Simulation summary

Pm2Ac3AsS3 (P3m1) / r²SCAN / average volume per atom 29.7 Å^3/atom
rhodium telluride (Rh6Te) (P4/mmm) / GGA-PBE / average volume per atom 16.1 Å^3/atom
strontium lanthanum vanadium oxide (Sr2LaVO6) (Cmc21) / r²SCAN / average volume per atom 16.4 Å^3/atom
palladium uranium sulfide (Pd3US4) (Pm-3n) / r²SCAN / average volume per atom 18.7 Å^3/atom
ZnSiAsP (I212121) / r2SCANh / average volume per atom 20.1 Å^3/atom
TmPtTl intermetallic (P-62m) / GGA-PBE / average volume per atom 22.0 Å^3/atom
Nb5GaSn2 intermetallic (I4/mcm) / GGA-PBE / average volume per atom 18.6 Å^3/atom [measured: volume = 18.13 Å³/atom (diffraction)]
sodium lithium oxide (NaLiO) (P-43m) / r²SCAN / average volume per atom 10.9 Å^3/atom